r2SCAN+rVV10 run on EuBi3O4Cl4 in Pmm2 finished: calculated direct gap Eg^dir = 0.15 eV
DFT-PBE run on Ni2CoF6 in P312, no. 149 finished: calculated direct gap Eg^dir = 0.77 eV
DFT-HSE06 run on Tl3SbTe3 in R3m, no. 160 finished: calculated direct gap Eg^dir = 0.85 eV
DFT-HSE06 run on K2Be2O3 in I213, no. 199 finished: calculated direct gap Eg^dir = 4.29 eV
DFT-HSE06 run on Cd(NH2)I in Pmma, no. 51 finished: calculated direct gap Eg^dir = 3.59 eV
DFT-HSE06 run on Na3AuS2 in R-3c, no. 167 finished: calculated direct gap Eg^dir = 3.98 eV
DFT-HSE06 run on K2SrCr2O8 in R-3m, no. 166 finished: calculated direct gap Eg^dir = 4.46 eV
r2SCAN+rVV10 run on rhombohedral Bi2Se3 in R-3m finished: calculated direct gap Eg^dir = 0.62 eV [measured: band gap 0.22 eV (rhombohedral tetradymite, 10 K, luminescence)]
DFT-HSE06 run on CsY(CN2)2 in R-3m, no. 166 finished: calculated direct gap Eg^dir = 4.32 eV
DFT-HSE06 run on MgAl2S4 in I-4, no. 82 finished: calculated direct gap Eg^dir = 4.47 eV [measured: MgAl2S4 (Pnma): band gap 4.14 eV (single crystal, 300 K, optical energy gap)]
DFT-HSE06 run on TeSe2 in C2, no. 5 finished: calculated direct gap Eg^dir = 1.25 eV
DFT-HSE06 run on AgGaTe2 in Pna21, no. 33 finished: calculated direct gap Eg^dir = 1.29 eV [measured: AgGaTe2 (I-42d): band gap 1.15 eV]
r2SCAN+U run on ZnWMoO4 in Ima2, no. 46 finished: calculated direct gap Eg^dir = 2.29 eV
DFT-HSE06 run on ScNiP in F-43m, no. 216 finished: calculated direct gap Eg^dir = 1.70 eV
DFT-HSE06 run on Rb3AuGe4 in Pmmn finished: calculated direct gap Eg^dir = 1.52 eV
DFT-HSE06 run on LuMg2AlTe5 in R-3m, no. 166 finished: calculated direct gap Eg^dir = 1.00 eV